First-principles data

Formula, Symmetry, Method, Result, measured
zircon-type HfSiO4, -, HSE06, Young's modulus in HSE06 294 GPa; shear modulus in HSE06 114 GPa; bulk modulus in HSE06 235 GPa; Young's modulus over density 42.3 GPa cm³/g, "Young's modulus 297 GPa (powder, nanoindentation)"
layered LiCrO2, R-3m, HSE06, Young's modulus in HSE06 213 GPa; shear modulus in HSE06 85 GPa; bulk modulus in HSE06 141 GPa; Young's modulus over density 49.0 GPa cm³/g, "bulk modulus 161 GPa (powder, 300 K, synchrotron X-ray diffraction in a diamond anvil cell with neon)"
monoclinic LiMnO2, C2/m, HSE06, Young's modulus in HSE06 168 GPa; shear modulus in HSE06 68 GPa; bulk modulus in HSE06 109 GPa; Young's modulus over density 39.8 GPa cm³/g, -
palmierite-type Ba3Nb2O8, -, HSE06, Young's modulus in HSE06 66 GPa; shear modulus 25 GPa; bulk modulus 70.7 GPa; shear modulus of the softest plane and direction 17.6 GPa, -
RbIn5S8, C2/m, HSE06, Young's modulus in HSE06 46 GPa; shear modulus 18 GPa; bulk modulus 40 GPa; shear modulus of the softest plane and direction 9.8 GPa; least Poisson's ratio over all directions 0.062, -
orthorhombic ZnSiN2, Pna21, HSE06, Young's modulus in HSE06 320 GPa; shear modulus in HSE06 128 GPa; bulk modulus 214 GPa, -
Y2VO5, Pnma, HSE06, Young's modulus in HSE06 188 GPa; shear modulus 73.5 GPa; bulk modulus in HSE06 141 GPa, -